First-principles data

Q: What does DFT-r2SCAN give for orthorhombic MgFeO4 [Pnc2] (remark: without LO-TO splitting)?
A: The highest zone-center phonon frequency is 746 cm⁻¹.

Task: estimate the DFT-PBEsol result for Mg3Te2Cl2 [I213].
Answer: static dielectric constant 14.8

Q: What does DFT-PBEsol give for YPdGa6 [P4/mmm] (remark: doubtful)?
A: The density of states within about 0.2 eV of the Fermi level is 0.270 states/eV per atom.

Experiment gives YCuP2 (Cmme) a volume of 17.13 Å³/atom (diffraction).
Task: estimate the DFT-HSE06 result for tetragonal YCuP2 [I-4m2].
Answer: volume 17.7 Å³ per atom